Relaxed structures from a DFT study of Ge (Fd-3m) with Ti on 3.12% of the Ge sites (1.4×10²¹ cm⁻³); periodic array of neutral dopants, at the undoped r2SCAN lattice

They can include metastable forms, forms that only their symmetry keeps from distorting, and reference structures, such as a clean host or a free molecule. Many lattices were held, and may come from another functional.

A doped cell (Ge31Ti), relaxed in r2SCAN on the undoped crystal's lattice:
{"group": "I-43m", "cell": {"a": 11.353}, "sites": [["Ge", "6b", 0, 0, 0.5], ["Ge", "8c", 0.128, 0.128, 0.872], ["Ge", "24g", 0.0004, 0.2512, 0.7488], ["Ge", "24g", 0.1242, 0.1242, 0.3749], ["Ti", "2a", 0, 0, 0]]}
